Computed values

crystal; symmetry; theory; bulk modulus B [GPa]; expt.
NbRhBa2O6; Fm-3m; r2SCAN; 176; -
CaNaP; P4/nmm; r2SCAN; 45; -
CsFeSe2; C2/c; r2SCAN; 23; -
V3CrO6; P1; r²SCAN+U; 223; -
LaMn2Au4; I4/mmm; r2SCAN; 108; -
NaMoO2; R-3m; r²SCAN+U; 108; -
FeYSi2; Cmcm; PBEsol; 131; -
FeF3 (iron(III) fluoride); P6322; r²SCAN+U; 64; FeF3 (R-3c): bulk modulus 12 GPa (powder, high-pressure energy-dispersive X-ray diffraction)